Calculated properties

crystal	symmetry	case	functional	volume per atom [A^3/atom]	experiment
half-Heusler NiMnSb	F-43m	-	GGA-PBEsol	16.4	volume 17.35 Å³/atom (diffraction)
MoHf3C4	R-3m	(0001) in-plane biaxial strain of +0.75%	GGA-PBEsol	11.7	-
Ba2Mn3As2O2	I-4m2	-	MACE-MPA-0 (machine-learned potential)	21.0	-
β-trisilicon tetranitride	-	(10-10) in-plane biaxial strain of +2%	SevenNet-0+D3(BJ) (machine-learned potential)	10.7	unstrained Si3N4 (P63/m): volume 10.40 Å³/atom (295 K, diffraction)
AgCo	P6_3/mmc	-	DFT-LDA	13.2	-
Al4Ni3Pt	Pm	-	GGA-PBEsol	12.6	-
BaSrHfTiO6	Pmm2	-	GGA-PBE	13.7	-
ordered W0.5Mo0.5O3	P6/mmm	-	DFT-LDA	14.8	-
LaYO3	P3m1	+1.5% biaxial strain in the (10-10) plane	r2SCAN meta-GGA	15.2	-
Ga2InAlSb4	P222	-	GGA-PBEsol	23.9	-
ordered Ge0.375Si0.625	Pm	-	GGA-PBE	21.5	-
ordered Ge0.5Si0.5O2	P-6m2	-	PW91	19.7	-
ordered Hf0.4Zr0.6N	R-3m	-	GGA-PBEsol	11.6	-
Co9NbTa2	P-3m1	at 5 GPa	GGA-PBEsol	11.3	-
ZrFe2CaO6	R32	-	GGA-PBEsol	10.2	-
CsW2N6	Fd-3m	-	GGA-PBE	17.2	-